optB88-vdW predicts that Zr2SeS [Pc] has a volume of 19.2 Å³ per atom.

rev-vdW-DF2 predicts that WSSe [Pnnm] has a volume of 19.3 Å³ per atom.

SOGGA predicts that TaTiNi10 [C2/m] has a volume of 11.1 Å³ per atom.

r²SCAN gives Rb2PdBr4Cl2 [I4/mmm] a volume of 30.6 Å³ per atom.

PBEsol gives GaB4As3PSb [P1] a volume of 15.5 Å³ per atom.

PBEsol gives Zr2Ti2Nb2Ni9 [P1] a volume of 13.4 Å³ per atom.

PET-OMat-S (machine-learned potential) gives PtZn7Ag [Fmm2] a volume of 15.1 Å³ per atom.

PBEsol predicts that Au2InSn [Pmmn] has a volume of 22.1 Å³ per atom.

r²SCAN predicts that CoAlGe [P4/nmm] has a volume of 14.1 Å³ per atom.

PET-MAD-S 1.6 (machine-learned potential) gives La4Pd4Zn3Sn [Pm] a volume of 22.3 Å³ per atom.

PBEsol gives NaCoNi2O6 [C2/m] a volume of 11.3 Å³ per atom.

r²SCAN+D3(BJ) gives 1T'-TaTe2 a volume of 26.5 Å³ per atom. When it is measured, the volume is 26.32 Å³/atom (diffraction).

PET-OMat-S (machine-learned potential) predicts that Au6CuAgSn6 [R3] has a volume of 23.7 Å³ per atom.

r²SCAN gives Ba4GaO [Pmn21] a volume of 40.6 Å³ per atom.

BEEF-vdW predicts that Ba2ZnSeO6 [Fm-3m] has a volume of 13.3 Å³ per atom.

SCAN+rVV10 predicts that Ge2Te [P21/m] has a volume of 27.4 Å³ per atom.

r²SCAN predicts that Lu2S3O [Cm] has a volume of 19.8 Å³ per atom.

SOGGA predicts that Ta2NbAg6 [R-3m] has a volume of 16.4 Å³ per atom.

PET-OMAD-S (machine-learned potential) predicts that Sr4CdInSi2 [Pmm2] has a volume of 30.6 Å³ per atom.

PBEsol gives SrCo2Sb2 [I4/mmm] a volume of 20.4 Å³ per atom.

HSE06 predicts that La5YC3Se3 [Cm] has a volume of 23.9 Å³ per atom.

PET-MAD-S 1.6 (machine-learned potential) gives AgAl3 [P4/nmm] a volume of 16.2 Å³ per atom.

PBEsol gives ZrTiCo2Ge2 [Cm] a volume of 14.4 Å³ per atom.

vdW-DF2 predicts that V4Cr3Mo2 [Cm] has a volume of 14.0 Å³ per atom.

r²SCAN gives YbAl2Ge2 [P-3m1] a volume of 20.8 Å³ per atom. In the lab, it shows a volume of 21.38 Å³/atom (293 K, diffraction).

HSE06 gives InAl4P4As [Imm2] a volume of 21.9 Å³ per atom.

PBEsol gives Cd2HgSeTe2 [Cm] a volume of 32.2 Å³ per atom.

rVV10 predicts that Te2P2S [C2/m] has a volume of 24.4 Å³ per atom.

r²SCAN gives tetragonal CaTiO3 perovskite a volume of 11.2 Å³ per atom. In the lab, CaTiO3 (I4/mcm) shows a volume of 11.76 Å³/atom (298 K, diffraction).

r²SCAN predicts that LaAg [Pnma] has a volume of 28.6 Å³ per atom. In the lab, LaAg (Pm-3m) shows a volume of 26.58 Å³/atom (diffraction).

r²SCAN gives ZrPt6Ag [P4/mmm] a volume of 16.0 Å³ per atom.

r²SCAN gives V2CrC2 [Cmc21] a volume of 9.4 Å³ per atom.